Calculated properties

B2 PdCu (Pm$\bar{3}$m, cubic) by GGA-PBEsol -> atomic volume 13.0 Å3/atom; vs lab value: volume 13.34 Å³/atom (diffraction)
LaAlTe2 (Pm), -3.6% uniaxial strain along [001], other dimensions held by HSE (remark: without LO-TO splitting) -> maximum zone-center phonon frequency (no LO-TO splitting) 305 cm⁻¹
LaY$_{2}$In$_{3}$ (P4/mmm, tetragonal) by GGA-PBEsol -> lowest q = 0 optical phonon frequency ν$_{opt}$ (minus sign if imaginary) 68.83 cm⁻¹
HgTe (F$\bar{4}$3m, cubic), biaxial ε$_{∥}$ = -1.2%, (001) plane by CAM-B3LYP -> atomic volume 34.9 Å3/atom; vs lab value: unstrained HgTe (F-43m): volume 33.50 Å³/atom (diffraction)
CaAgRhH$_{6}$ (F$\bar{4}$3m, cubic), +0.75% axial strain in the [001] direction by GGA-PBEsol (remark: without LO-TO splitting) -> maximum zone-center phonon frequency (no LO-TO splitting) 1903 cm⁻¹
Be$_{4}$CdTe$_{5}$ (I$\bar{4}$m2, tetragonal), -1.6% axial strain in the [001] direction by HSE -> calculated band gap 2.41 eV
ordered Mg$_{0.6}$Zn$_{0.4}$O (I4/mmm, tetragonal), under 12 GPa pressure by r²SCAN -> calculated band gap 3.18 eV
Ca$_{2}$AuBi (Fm$\bar{3}$m, cubic), biaxial ε$_{∥}$ = -1.5%, (001) plane by SOGGA (remark: without LO-TO splitting) -> maximum zone-center phonon frequency (no LO-TO splitting) 187 cm⁻¹
Ta$_{3}$VN$_{2}$ (P3m1, trigonal) by optPBE-vdW -> average DOS within approximately ±0.2 eV of the Fermi level 0.525 states/eV per atom
MgPb$_{2}$SnTe$_{3}$S (Pm, monoclinic) by optB86b-vdW -> m$_{h}$* (harmonic average over directions) 0.127 mₑ
MgZnBe$_{2}$Se$_{4}$ (I$\bar{4}$, tetragonal) by r²SCAN -> m$_{h}$* (harmonic average over directions) 0.539 mₑ, highest phonon frequency at q = 0 for the cell used in the calculation 503.9 cm⁻¹, mixing energy relative to MgBeSe$_{2}$ and ZnBeSe$_{2}$ in the I$\bar{4}$2d structure 6.164 meV/atom
ordered Mg$_{0.2}$Hg$_{0.8}$Se (R3m, rhombohedral) by SCAN+rVV10 (remark: doubtful: it includes the strain energy of another functional's geometry) -> heat of formation -0.42 eV atom⁻¹